BaSr4U3O14 (Cmce) / DFT (r2SCAN) (remark: has imaginary modes; without LO-TO splitting) / highest Γ-point phonon frequency: 766 cm-1
AuAlSe2 (P4_2/m) / r2SCAN+rVV10 (remark: without LO-TO splitting) / highest Γ-point phonon frequency: 429 cm-1
Ho3ScO6 (R-3) / DFT (r2SCAN) (remark: without LO-TO splitting) / highest Γ-point phonon frequency: 646 cm-1
ScTaNbO6 (P4_2nm) / DFT (r2SCAN) (remark: without LO-TO splitting) / highest Γ-point phonon frequency: 818 cm-1
LiYF4 (I41/a) / DFT (r2SCAN) (remark: without LO-TO splitting) / highest Γ-point phonon frequency: 473 cm-1; vs lab value: highest zone-centre phonon = 447 cm⁻¹ (Raman)
irarsite (IrAsS) (P2_13) / DFT (r2SCAN) (remark: without LO-TO splitting) / highest Γ-point phonon frequency: 393 cm-1
Sc3Co2Si3 (Cmcm) / DFT (r2SCAN) (remark: without LO-TO splitting) / highest Γ-point phonon frequency: 410 cm-1
CuGa2AsSe2 (Cmc21) / DFT (r2SCAN) (remark: without LO-TO splitting) / highest Γ-point phonon frequency: 280 cm-1